First-principles data

HSE06 run on rhombohedral Be3 S2 Te2 Zn1 (space group R3m, rhombohedral) finished: calculated band gap E_g = 2.50 eV
HSE06 run on ZnCd3Se4O12 (space group P-1) finished: calculated band gap E_g = 4.78 eV
HSE06 run on monoclinic Al1 As4 Ga4 Sb1 (space group Cm, monoclinic) finished: calculated band gap E_g = 1.21 eV
PBE+D3(BJ) run on trigonal Ag1 Al3 Cu1 (space group P3m1, trigonal), (11-20) slab, 4.2 Å film finished: calculated band gap E_g = 0.00 eV
LDA run on monoclinic Cd1 Ga1 In1 O4 (space group Cm, monoclinic) finished: calculated band gap E_g = 0.71 eV
r2SCAN run on orthorhombic Br2 Cr1 Ga1 S2 (space group Pmm2, orthorhombic) finished: calculated band gap E_g = 1.03 eV
LDA run on Heusler LiIrGa2, (110) slab, 4.3 Å film finished: calculated band gap E_g = 0.00 eV; vs measured: bulk LiIrGa2 (Fm-3m): band gap = 0 eV (a metal, no gap)
LDA+U run on trigonal Al2 F9 Fe1 (space group P-3m1, trigonal) finished: calculated band gap E_g = 3.22 eV
PBE run on hexagonal MnNiGe (space group P63/mmc, hexagonal), (11-20) slab, 6.1 Å film finished: calculated band gap E_g = 0.00 eV
PBE run on PbSn4SeTe4 (space group I4mm), (100) surface, 4.5 Å film finished: calculated band gap E_g = 1.00 eV
PBEsol run on tetragonal Nb1 O4 Ti1 (space group P-421m, tetragonal) finished: calculated band gap E_g = 0.00 eV
HSE06@PBE run on trigonal Se (space group P3121, trigonal) finished: calculated band gap E_g = 0.98 eV; vs measured: band gap = 1.74 eV
GW (G₀W₀@PBE) run on rhombohedral Al2 Ga1 In1 O6 (space group R3, rhombohedral) finished: calculated band gap E_g = 5.18 eV
PBE+D3 run on hexagonal As1 Hg1 K1 (space group P63/mmc, hexagonal), (11-20) slab, 6.8 Å film finished: calculated band gap E_g = 0.18 eV; vs measured: bulk As1 Hg1 K1 (P63/mmc): band gap = 0.14 eV (single crystal, thermal activation fit of resistivity)
HSE06@PBE run on Mo1 Te2, ultrathin sheet finished: calculated band gap E_g = 1.53 eV
LDA run on trigonal Ni1 Pd1 Si1 (space group P3m1, trigonal), (11-20) slab, 7.9 Å film finished: calculated band gap E_g = 0.00 eV
PBEsol run on rutile SnO2, (001) slab, 4.8 Å film finished: calculated band gap E_g = 0.49 eV; vs measured: bulk SnO2 (rutile, P42/mnm): band gap = 3.54 eV (298 K, direct)
HSE06+D3(BJ) run on beta-PbO (space group Pbcm, orthorhombic), ultrathin sheet, 2 layers finished: calculated band gap E_g = 3.36 eV; vs measured: bulk PbO (massicot (β), Pbcm): band gap = 2.8 eV (approximate value)
PBEsol run on O3-NaCoO2 (space group R-3m), (11-20) surface, 7.2 Å film finished: calculated band gap E_g = 0.00 eV
BLYP+D3(BJ) run on cubic Au1 Na3 O1 (space group Pm-3m, cubic) finished: calculated band gap E_g = 1.13 eV
HSE06@PBE run on monoclinic InGaO3 (space group C2/m, monoclinic) finished: calculated band gap E_g = 3.38 eV; vs measured: band gap = 3.3 eV (β-Ga2O3 type, approximate)
PBE run on orthorhombic As2 Na2 Pd1 (space group Cmcm, orthorhombic), (100) slab, 6.0 Å film finished: calculated band gap E_g = 0.33 eV
revPBE run on rock-salt KH, (001) slab, 11.2 Å film (remark: doubtful: the cell, or its vacuum, may be too small for this result) finished: calculated band gap E_g = 2.96 eV
PBE run on tetragonal Pb4 Se5 Sn1 (space group I4/mmm, tetragonal), (100) slab, 6.6 Å film finished: calculated band gap E_g = 0.00 eV
LDA run on 1T-HfS2 (space group P-3m1), sheet, 2 layers finished: calculated band gap E_g = 0.99 eV; vs measured: bulk HfS2 (1T layered, P-3m1): band gap = 2.0 eV
r2SCAN run on monoclinic Ge3 Sn1 (space group P21/m, monoclinic), (010) slab, 6.2 Å film, hydrogen-capped finished: calculated band gap E_g = 1.99 eV
r2SCAN run on rhombohedral S1 Te1 W1 (space group R3m, rhombohedral), ultrathin sheet, 1 layer finished: calculated band gap E_g = 1.44 eV
BLYP run on orthorhombic S2 Se1 Zn3 (space group Imm2, orthorhombic) finished: calculated band gap E_g = 1.43 eV
PBE+D3(BJ) run on Bi3SbTe6 (space group Pm) finished: calculated band gap E_g = 0.15 eV
PBEsol run on Fe, (001)-cut slab, about 14 Å thick, with Co for the outermost Fe (remark: doubtful) finished: calculated band gap E_g = 0.00 eV
HSE06@PBE run on tetragonal Ga1 Se2 Tl1 (space group I4/mcm, tetragonal) finished: calculated band gap E_g = 0.63 eV; vs measured: Ga1 Se2 Tl1 (C2/c): band gap = 1.93 eV
PBEsol run on TaC, (001) film, about 11 Å thick, with Nb for the outermost Ta finished: calculated band gap E_g = 0.00 eV